First-principles data

Ag1 Ba1 Bi1 Mg1 (F-43m, cubic) was studied in r2SCAN, where its formation enthalpy equals -0.34 eV/atom.

CsLiS (P4/nmm) was studied in PET-OMAD-S (machine-learned potential), where its formation enthalpy equals -1.24 eV/atom.

Within r2SCAN, Ba1 Ca1 Ga4 O8 (Imm2, orthorhombic) (at 5 GPa) is found to have a distance from barium to the furthest atom in its first coordination sphere of 2.966 Å and a ΔV/V of -4.716 %.

C1 Hf1 N3 Ti3 (P4mm, tetragonal) was studied in MACE-MPA-0 (machine-learned potential), where its Voigt–Reuss–Hill shear modulus equals 172.8 GPa, its Hill-averaged Young's modulus equals 426.7 GPa, its single-crystal elastic constant C11 equals 512.0 GPa, its single-crystal elastic constant C12 equals 182.2 GPa, its single-crystal elastic constant C13 equals 132.9 GPa and its single-crystal elastic constant C33 equals 496.8 GPa.

Within PBEsol, Ti2IrN (R-3m) is found to have a density of states within about 0.2 eV of the Fermi energy of 0.697 states/eV per atom, an average vF of 3.760 10⁵ m/s, a Voigt–Reuss–Hill shear modulus of 118.2 GPa, a Hill-averaged Young's modulus of 307.6 GPa, a single-crystal elastic constant C11 of 466.5 GPa and a single-crystal elastic constant C12 of 123.4 GPa.

Al5 As4 Sb1 (I-4m2, tetragonal) was studied in r2SCAN+D3(BJ)-ATM, where its volume per atom equals 23.8 Å³ per atom.

Ta4Pd5Pt (Cmmm) was studied in PBEsol, where its density of states within about 0.4 eV of the Fermi energy equals 0.655 states/eV per atom, its Voigt–Reuss–Hill shear modulus equals 88.00 GPa, its Hill-averaged Young's modulus equals 233.4 GPa, its maximum zone-centre phonon frequency ω_max of the modelled cell equals 208.0 cm-1, its energy relative to the composition-weighted average of Ta2Pd3 and Ta2Pt3 in their I4/mmm forms equals -24.54 meV/atom and its Voigt-Reuss-Hill Poisson ratio ν_VRH equals 0.326.

F6 K1 P1 (Fm-3m, cubic) was studied in LDA, where its volume per atom equals 17.3 Å³ per atom. Measurements on F6 K1 P1 (Pa-3) find a volume of 14.32 Å³/atom (diffraction).

Within r2SCAN+rVV10, AlBN2 (Pm) (+3.6% biaxial strain in the (100) plane) is found to have a distance from boron to the furthest atom in its first coordination sphere of 1.364 Å.

Within HSE06, Cd1 O16 W4 Zn3 (P2, monoclinic) (+1% biaxial strain in the (100) plane) is found to have a computed bandgap energy of 4.37 eV.

Br1 P1 Te1 (P3m1, trigonal) was studied in PET-OMat-S+D3(BJ) (machine-learned potential), where its frequency of the lowest Γ-point optical mode (negative values denote imaginary frequencies) equals 76.05 cm-1, its direction-averaged lattice contribution to the thermal conductivity at 300 K equals 3.441 W m⁻¹ K⁻¹, its lattice thermal conductivity perpendicular to the c axis at 300 K equals 4.784 W m⁻¹ K⁻¹, its κL along the c axis at 300 K equals 0.757 W m⁻¹ K⁻¹ and its mean κ_lat of the monoisotopic crystal at T = 300 K equals 3.478 W m⁻¹ K⁻¹.

Within PBEsol, Au1 Cu1 Ga2 Se2 Te2 (C2, monoclinic) is found to have a Voigt–Reuss–Hill shear modulus of 21.77 GPa, a Hill-averaged Young's modulus of 58.32 GPa, a maximum zone-centre phonon frequency ω_max of the modelled cell of 233.6 cm-1, an energy relative to the composition-weighted average of AuCuGa2Te4 and AuCuGa2Se4 in their I-42m forms of 9.282 meV/atom, a Voigt-Reuss-Hill Poisson ratio ν_VRH of 0.340 and a longitudinal acoustic velocity (polycrystalline average) of 3.670 km/s.

Within HLE16, Ba2 Hf1 S4 (I4/mmm, tetragonal) (-2.25% biaxial strain in the (001) plane, other dimensions held) (remark: doubtful) is found to have an average high-frequency dielectric constant of 5.927 and a direction-averaged n(0) of 2.434.

Ga2 N1 P1 (R3m, rhombohedral) was studied in HSE06, where its volume per atom equals 15.6 Å³ per atom.

Within BEEF-vdW, Au1 Cu3 Sc4 (P4/mmm, tetragonal) (remark: doubtful: it includes the strain energy of another functional's geometry) is found to have a formation enthalpy of -0.39 eV/atom.

Within r2SCAN, Y4AsP2Se (P2/m) (+0.75% biaxial strain in the (001) plane) is found to have a frequency of the lowest Γ-point optical mode (negative values denote imaginary frequencies) of 103.8 cm-1.

Within WC, Ge1 Hg1 Sb2 (R-3m, rhombohedral) is found to have a computed bandgap energy of 0.00 eV.

Within r2SCAN, FrRb2Ag3As2 (R-3m) (on the lattice of FrRb2Ag3Sb2) is found to have a frequency of the lowest Γ-point optical mode (negative values denote imaginary frequencies) of 27.41 cm-1.

C1 S3 Y4 (I4/mmm, tetragonal) was studied in LDA, where its density of states within about 0.2 eV of the Fermi energy equals 0.311 states/eV per atom.

Bi1 In1 Te2 (R-3m, rhombohedral) was studied in PBEsol, where its single-crystal elastic constant C44 equals 41.54 GPa, its Voigt-Reuss-Hill Poisson ratio ν_VRH equals 0.243, its longitudinal acoustic velocity (polycrystalline average) equals 3.047 km/s, its S-wave velocity of the polycrystalline material equals 1.776 km/s and its Debye temperature (elastic) equals 184.4 K.

Within PET-OMat-S (machine-learned potential), PbCdSn2S4 (C2/m) (remark: without LO-TO splitting) is found to have a top zone-centre optical mode of 236 cm-1.

Within rVV10, Ge3 S2 Se4 (P-3m1, trigonal) is found to have a frequency of the lowest Γ-point optical mode (negative values denote imaginary frequencies) of 19.64 cm-1.

Within r2SCAN, TiCuGa2 (P4/mmm) is found to have a volume per atom of 14.3 Å³ per atom.

Within PBEsol, C1 Li1 Lu1 O6 Si1 (R3, rhombohedral) (remark: doubtful: the cell and its end members may not have kept one structure) is found to have an energy relative to the composition-weighted average of LiLuC2O6 and LiLuSi2O6 in their R-3 forms of 128.6 meV/atom.